{"compound": "Al₅Ni₄Pt", "space_group": "P4/m", "method": "DFT (r2SCAN)", "density of states within about 0.2 eV of the Fermi energy [states/eV per atom]": 0.387}
{"compound": "Al₃InAs₃P", "space_group": "Amm2", "system": "strained +4.5% in shear between [100] and [001]", "method": "DFT (PBEsol)", "threshold energy for strong absorption (10 per micrometer) [eV]": 2.309, "reflectivity at 589 nm [%]": 35.66, "refractive index at 589 nm": 3.940, "589 nm extinction coefficient": 0.303, "refractive index at 193 nm": 1.111, "193 nm extinction coefficient": 2.559}
{"compound": "α-Mg₂C₃", "system": "under 3 GPa", "method": "DFT (r2SCAN)", "threshold energy for strong absorption (10 per micrometer) [eV]": 3.309, "reflectivity at 589 nm [%]": 20.55, "refractive index at 589 nm": 2.658, "589 nm extinction coefficient": 0.000, "refractive index at 193 nm": 1.197, "193 nm extinction coefficient": 0.940}
{"compound": "CuPtCo₅", "space_group": "I4mm", "system": "strained +2.25% in shear between [110] and [001]", "method": "DFT (PBEsol)", "average distance from each atom to its closest neighbor [Å]": 2.432, "minimum first-shell coordination distance d_min of Pt [Å]": 2.575, "maximum first-shell bond length around platinum [Å]": 2.684}
{"compound": "Ni₁₂CoMn₃", "space_group": "P4/mmm", "method": "vdW-DF2", "magnetic moment per atom [μ_B/atom]": 1.11}
{"compound": "KCsTeF₆", "space_group": "P312", "system": "strained +3.6% in shear between [0001] and [112̄0]", "method": "PBEsol+D3", "E_strained − E_unstrained [meV per atom]": 0.825, "σ_shear [GPa]": 0.326}
{"compound": "SnTi2Se6", "space_group": "C2/m", "method": "HSE06+D3(BJ)", "computed minimum direct band gap [eV]": 0.848}
{"compound": "Al₄InSb₄As", "space_group": "I4̄", "method": "PET-OMAD-S+D3(BJ) (machine-learned potential)", "elastic stiffness coefficient c44 [GPa]": 35.91, "Poisson's ratio (Voigt–Reuss–Hill average)": 0.294, "Vickers hardness (empirical model) [GPa]": 4.049, "longitudinal sound velocity v_l (polycrystalline) [km s⁻¹]": 4.421, "S-wave velocity of the polycrystalline material [km s⁻¹]": 2.388, "θ_D from elastic constants [K]": 262.2}
{"compound": "CaNiSi2", "space_group": "R-3m", "method": "DFT-LDA", "density of states within about 0.2 eV of the Fermi energy [states/eV per atom]": 0.294, "Fermi velocity averaged over the Fermi surface [10⁵ m/s]": 6.986, "ΔE (vs. Cmcm phase) [meV per atom]": 27.75}
{"compound": "rhombohedral AlLaO₃", "space_group": "R3̄c", "method": "DFT (PBEsol)", "bulk modulus B [GPa]": 195, "measured": "bulk modulus = 195.8 GPa (average of Carpenter et al.'s measured elastic constants)"}
{"compound": "AuYTe₂", "space_group": "R3̄m", "method": "HISS", "computed VBM–CBM gap [eV]": 0.96}
{"compound": "Sb8SeS5Te6", "space_group": "Pm", "method": "r²SCAN+D4", "remark": "doubtful: it includes the strain energy of another functional's geometry", "formation enthalpy [eV per atom]": -0.23}